First-principles data

Compound; Symmetry; Method; Volume [A^3/atom]; expt.
hexagonal HoMnO3; P63cm, hexagonal; r²SCAN+U; 12.3; volume 12.43 Å³/atom (diffraction)
tetragonal Ru2Si2U; I4/mmm, tetragonal; revTPSS; 16.0; volume 16.37 Å³/atom (diffraction)
tetragonal BFe2; -; BEEF-vdW; 9.2; volume 9.24 Å³/atom (diffraction)
β-F2Pb; -; HSEsol; 16.9; volume 18.02 Å³/atom (diffraction)
cubic B6Y; Pm-3m, cubic; B3LYP; 9.8; -
monoclinic BrInSb2Se4; C2/m, monoclinic; LAK; 30.6; volume 27.35 Å³/atom (293 K, diffraction)
monoclinic CO3Rb2; P21/c, monoclinic; vdW-DF3-opt2; 17.4; volume 17.97 Å³/atom (diffraction)
α-Pt2Si; -; PBE+D3; 15.3; volume 15.49 Å³/atom (diffraction)